DFT results

Formula & Symmetry & Case & Theory & Remark & Calculated band gap [eV] & measured \\
\hline
hexagonal GaN(10-10) surface & - & film 8.3 angstroms in thickness & HSE06@PBE & - & 2.9 & bulk GaN (2H, P63mc): band gap 3.4 eV \\
monoclinic GaIn$_3$PSbAs$_2$ & No. 6 & - & PBE0 & doubtful: the step to a band edge, which was taken from another method's bands, may not hold here & 0.0 & - \\
orthorhombic tridymite (SiO$_2$) & No. 20 & (110) slab, film 4.4 angstroms in thickness & DFT (PBE) & - & 5.9 & bulk SiO2 (quartz, P3121): band gap 9.0 eV (approximate) \\
alpha-GeTe & No. 160 & - & DFT (PBE) & - & 0.4 & band gap 0.6 eV (distorted rock salt) \\
tetragonal SnHfPbBaO$_6$ & No. 82 & - & DFT (PBE) & - & 3.3 & - \\
AuCu3-type Bi$_3$La(111) surface & - & film 8.7 angstroms in thickness & DFT (PBE) & - & 0.0 & - \\
trigonal SnSi$_3$(10-10) surface & No. 164 & film thickness: 14.0 Å, termination: H & DFT-LDA & doubtful: the gap is so narrow that the bands may be crossed or inverted & 0.1 & - \\
VWGe2Si2 & Cmmm & (010) surface, 8.0 Å film & WC & - & 0.0 & - \\
tetragonal Au$_2$Ti(100) surface & No. 139 & film 5.1 angstroms in thickness & DFT (PBEsol) & - & 0.0 & - \\
c-Si & - & - & DFT-LDA & - & 0.5 & band gap 1.12 eV (diamond structure) \\
monoclinic GaIn$_3$Se$_4$ & No. 6 & 2D form, 2 ML & HSE03 & - & 1.6 & - \\
Bi$_4$Sb$_2$Te$_9$ & - & 2D form & HSE06@PBE & - & 1.2 & - \\
trigonal GaInSe$_2$ & No. 156 & 2D form, 4 ML & PBE+D3(BJ) & - & 0.6 & - \\
tetragonal CuO & No. 131 & - & r2SCAN+D3(BJ) & - & 0.0 & - \\
cuprite-type Ag$_2$O(111) surface & - & film 8.3 angstroms in thickness & HSE06 hybrid DFT & - & 1.5 & bulk Ag2O (Pn-3m): band gap 1.2 eV \\
LiScO2 & P41212 & - & HSE06 hybrid DFT & - & 5.8 & - \\